Calculated properties

r2SCAN meta-GGA predicts that Zn₆SnO₈ in Fm3̄m has a calculated smallest direct gap of 1.736 eV. rSCAN predicts that TaVNb₂O₁₀ in Cm (under 10 GPa pressure) has an average electron effective mass of 0.77 m₀. DFT (PBEsol) gives PdNi₃Ge₄ in Pm (ε_[001] = -0.75%, uniaxial) a unit-cell parameter a of 5.430 Å, a b-axis length of 3.484 Å, a cell parameter along the c axis of 5.832 Å, a crystallographic density Dx of 8.624 g/cm^3, a mean nearest-neighbour distance of 2.362 Å and a shortest Pd–neighbor distance in the first coordination shell of 2.420 Å. revTPSS gives ScAl2BN4 in P3m1 (on the lattice of GaAl2BN4) a calculated smallest direct gap of 2.283 eV. MACE-MPA-0 (machine-learned potential) predicts that Ba₂ScTaO₆ in Pmm2 (ε_[100] = -1.5%, uniaxial) has an energy relative to the unstrained structure of 2.576 meV atom⁻¹ and a tension-positive uniaxial stress of -3.837 GPa. DFT (PBE) gives MnTiO3 in R3c (+3% biaxial strain in the (0001) plane, other dimensions held) a calculated band gap of 1.34 eV. DFT (PBE) predicts that Pd₄S₅F₃ in Imm2 (under 9 GPa pressure) has a crystallographic density Dx of 5.674 g/cm^3, a mean nearest-neighbour distance of 2.187 Å, a shortest S–neighbor distance in the first coordination shell of 2.250 Å, a largest S–ligand distance in the first coordination shell of 2.904 Å and a volumetric strain of -21.56 %. When unstrained WN (hexagonal, P-6m2) is measured, the density is 15940 kg/m³. DFT (PBEsol) predicts that tungsten mononitride (WN) in P6₃/mmc ((0001) in-plane biaxial strain of -4.5%) has a unit-cell parameter a of 2.704 Å, a cell parameter along the c axis of 11.81 Å, a crystallographic density Dx of 17.57 g/cm^3, a mean nearest-neighbour distance of 2.132 Å, a shortest W–neighbor distance in the first coordination shell of 2.116 Å and a largest W–ligand distance in the first coordination shell of 2.182 Å. PBE+U gives gadolinium digermanate (Gd₂Ge₂O₇) in Fd3̄m a maximum local spin moment of 6.840 μB. PBE+D3(BJ) gives cubic lanthanum dihydride (ε_[001] = +1.5%, uniaxial) (remark: without LO-TO splitting) a highest Γ-point phonon frequency of 967 cm-1. r2SCAN meta-GGA predicts that Al₆P₃As₂Sb in Cm (remark: doubtful) has an average electron effective mass of 0.33 m₀. DFT (PBEsol) gives AlGe₂TaO₆ in Fm3̄m (under 5 GPa pressure) an average electron effective mass of 0.27 m₀. In the lab, MgGeN2 (Pna21) shows a band gap of 4.28 eV (film, optical transmittance). HSE06@PBE gives orthorhombic magnesium germanium nitride in Pna2₁ ((001) in-plane biaxial strain of -3%) a calculated band gap of 4.53 eV. MACE-MPA-0 (machine-learned potential) predicts that Hf3Co3GeSi2 in P-6 has a volume of 14.8 Å3/atom. DFT (PBEsol) predicts that Ga₂AlAs₃ in Cm (Cm ordered phase, 50% dissimilar pairs) has a volume of 23.0 Å3/atom. RPBE gives B20 CoGe in P213 a volume of 12.8 Å3/atom.